Task: estimate the revTPSS result for 211 MAX phase Ti₂AlC.
Answer: longitudinal speed of sound 8.71 km/s, transverse speed of sound 5.47 km/s and Debye temperature 749 K
In experiments on it, the longitudinal speed of sound is 8500 m/s (211 MAX phase), the transverse speed of sound is 5400 m/s (211 MAX phase) and the Debye temperature is 741 K (polycrystal, from elastic constants, resonant ultrasound spectroscopy).

Task: estimate the HSE06+D3 result for rock-salt KBr (Fm-3m).
Answer: Debye temperature 182 K
Experimentally, KBr (Fm-3m) has a Debye temperature of 177 K (rock salt).

Q: What does r2SCANh give for MoI₂ (Cmce, no. 64)?
A: The calculated least direct gap is 2.55 eV.

Task: estimate the rVV10 result for ScF3 (Pm-3m).
Answer: lattice constant a 4.062 Å
Measurements on it find a = 4.013 Å (300 K, diffraction).

Q: What does vdW-DF-cx give for chalcopyrite MnGeP₂?
A: The volume is 20 Å³/atom.

Q: What does PBE give for CsCl-type ZrIr?
A: The formation energy is -0.8 eV/atom.

Task: estimate the r2SCAN+rVV10 result for Yb2Ti2O7 (Fd-3m).
Answer: formation energy -3.5 eV/atom

Q: What does r2SCAN0 give for rock-salt TiC (Fm-3m)?
A: The volume is 10 Å³/atom.
Experiment gives it a volume of 10.13 Å³/atom (diffraction).

Q: What does PBE+D3 give for HfAu (P4/nmm, no. 129)?
A: The lattice constant a is 3.474 Å and the lattice constant c is 6.307 Å.
In experiments on it, a = 3.46 Å (TiCu type (B11)).

Q: What does AM05 give for L12 FePd3 (Pm-3m)?
A: The formation energy is -0.1 eV/atom.
When it is measured, the formation enthalpy is -63.99 kJ/mol (high-temperature direct synthesis calorimetry).

Q: What does optB86b-vdW give for Bi₂WO₆ (Pca2₁, no. 29)?
A: The volume is 14 Å³/atom.
As measured, it has a volume of 13.53 Å³/atom (296 K, diffraction).

Task: estimate the r²SCAN result for Ti2CS (P63/mmc).
Answer: isotropic Poisson's ratio 0.203, elastic constant C13 105 GPa, elastic constant C33 381 GPa and elastic constant C44 163 GPa
Experimentally, it has a Poisson's ratio of 0.16 (211 MAX phase).

Q: What does r²SCAN give for Re₃B (Cmcm, no. 63)?
A: The formation energy is -0.2 eV/atom.

Task: estimate the r2SCAN+rVV10 result for delafossite LaCuO2 (R-3m).
Answer: volume 18 Å³/atom
As measured, LaCuO2 (R-3m) has a volume of 18.10 Å³/atom (diffraction).

Task: estimate the HSE06 result for β-Ga₂O₃ (C2/m, no. 12).
Answer: static dielectric constant 11
Measurements on it find a static permittivity of 9.93.

Q: What does vdW-DF-cx give for KB₆ (Pm3̄m, no. 221)?
A: The formation energy is 0.0 eV/atom.

Q: What does r2SCAN, corrected for spin-orbit coupling give for Y₅Sn₃ (P6₃/mcm, no. 193)?
A: The formation energy is -0.9 eV/atom.
In the lab, it shows a formation enthalpy of -582.4 kJ/mol (calorimetry).

Task: estimate the r2SCAN+D4 result for stibiocolumbite (NbSbO₄).
Answer: calculated band gap 3.0 eV
Measurements on it find a band gap of 3.12 eV (powder).

Q: What does rVV10 give for Al2SiO4(OH)2 (Pnma)?
A: The volume is 8 Å³/atom.

Task: estimate the BLYP result for cubic SrTiO₃ (Pm3̄m, no. 221).
Answer: elastic constant C33 290 GPa, elastic constant C44 107 GPa and elastic constant C66 107 GPa
In experiments on SrTiO3 (Pm-3m), the C44 is 123.6 GPa (single crystal, 293 K, ultrasonic).

Task: estimate the MS2 result for hexagonal TiB₂.
Answer: elastic constant C33 468 GPa, elastic constant C44 277 GPa and elastic constant C66 316 GPa
In experiments on TiB2 (P6/mmm), the C33 is 440 GPa (single crystal), the C44 is 250 GPa (hexagonal, single crystal, 298 K) and the C66 is 302.7 GPa (resonant ultrasound spectroscopy).

Q: What does r2SCAN+rVV10 give for LiNO₃ (R3̄c, no. 167)?
A: The cohesive energy is 4.08 eV per atom.

Q: What does PBE0 give for alpha-Li₃BO₃?
A: The calculated band gap is 8.0 eV.

Q: What does SCAN give for NbRh3 (Pm-3m)?
A: The volume is 14 Å³/atom.
In the lab, it shows a volume of 14.43 Å³/atom (diffraction).